Calculated properties

1. InVSe2 in P-6m2, (11-20) surface, 4.9 Å film: r2SCAN meta-GGA mean distance to the nearest neighbour 2.538 Å, distance between the film's outermost nuclei 3.882 Å, shortest distance between two atoms 2.326 Å
2. InSb₃Se₄Te₂, two-dimensional (2D) nanosheet: DFT (PBEsol) (remark: doubtful) electron affinity 4.94 eV
3. TiCo₂Ni in P4/mmm, neutral Va_Co, 32-atom host supercell, chemical potentials taken from the elemental phases: MACE-MPA-0 (machine-learned potential) defect formation energy 1.69 eV
4. rock-salt MgSe in Fm-3m, Ni substituting for Mg, 1 in 27: PBEsol+U net spin moment of the cell 1.998 μB, largest spin moment on one atom 1.531 μB
5. dimagnesium silicide in Fm3̄m: HSE06 hybrid DFT median energy of the optical transitions 3.352 eV
6. In7PAsSb5 in P1, neutral As-on-Sb antisite (site 3 of 5), 28-atom cell, from the pure elements: PET-OMat-S (machine-learned potential) defect formation energy -0.20 eV
7. Sc₅Co₂In₄(100) surface in Pbam, slab thickness = 3.7 Å: DFT-LDA (remark: doubtful) work function 3.42 eV
8. La₉In₃O₂ in P3̄m1, Ge_In (site 2 of 2), 1-in-6 replacement: r2SCAN meta-GGA substitution energy 0.11 eV
9. Al₄PAs₃(112̄0) surface in P3m1, slab thickness = 6.0 Å: SCAN+rVV10 (remark: doubtful: it includes the strain energy of another functional's geometry) surface energy 0.97 J/m²
10. ZrAgAl(112̄0) surface in P6₃/mmc, slab thickness = 4.5 Å: DFT (PBEsol) work function 4.42 eV
11. rock-salt stannous telluride in Fm3̄m, P_Sn, 1-in-16 replacement: HSE06 hybrid DFT calculated widest gap near the Fermi level 0.307 eV, calculated gap between filled and empty levels 0.000 eV [measured: undoped SnTe (rock salt, Fm-3m): band gap = 0.18 eV]
12. Mg₂ZnS₂Se(110) surface in Cmc2₁, slab thickness = 6.0 Å: HSE06 hybrid DFT calculated band gap 4.00 eV